Simulation summary

With DFT-HSE06, we obtain for Zn4SSe3 in Pc a crystallographic density D_x of 4.933 g/cm³, a ⟨d_NN⟩ of 2.409 angstrom, a lattice constant a of 6.523 angstrom, a length of lattice vector b of 7.954 angstrom, a lattice constant c of 6.884 angstrom and a lattice angle β of the conventional cell of 90.01 degrees.
With r2SCAN+rVV10, we obtain for CeFeGa2 in Cmcm a cell volume per atom of 17.7 Å³/atom.
Calculations on Mo2ZrSnS8 in Amm2 with rVV10 yield a crystallographic density D_x of 4.331 g/cm³, a ⟨d_NN⟩ of 2.492 angstrom, a lattice constant a of 12.10 angstrom, a length of lattice vector b of 7.040 angstrom, a lattice constant c of 11.85 angstrom and a mean bond length between the Zr site and its 6 nearest neighbours of 2.592 angstrom.
Calculations on TaNb2W4Cr in R-3m with BLYP (remark: doubtful: it includes the strain energy of another functional's geometry) yield an E_f of 0.03 eV atom⁻¹.
With HSE06+D3(BJ), we obtain for TiVNb2S8 in P-3m1 (remark: doubtful: it includes the strain energy of another functional's geometry) an E_f of -1.27 eV atom⁻¹.
With SevenNet-0 (machine-learned potential), we obtain for Fe2B in I4/mcm (under biaxial strain of +2.4% in the (001) plane) a cell volume per atom of 9.2 Å³/atom. In the lab, unstrained Fe2B (I4/mcm) shows a volume of 9.24 Å³/atom (diffraction).
With MACE-MPA-0 (machine-learned potential), we obtain for CoPtPd2 in Pmm2 a G_Hill of 71.28 GPa, a Young's modulus (Voigt–Reuss–Hill average) of 190.1 GPa, a ν_H of 0.334, a longitudinal wave speed c_L in a polycrystal of 4.628 km/s, a polycrystalline transverse sound velocity of 2.312 km/s and a Debye characteristic temperature from elastic data of 316.4 K.
With DFT-HSE06, we obtain for K2PbF2I4 in I4/mmm a conduction-band effective mass of 0.41 mₑ.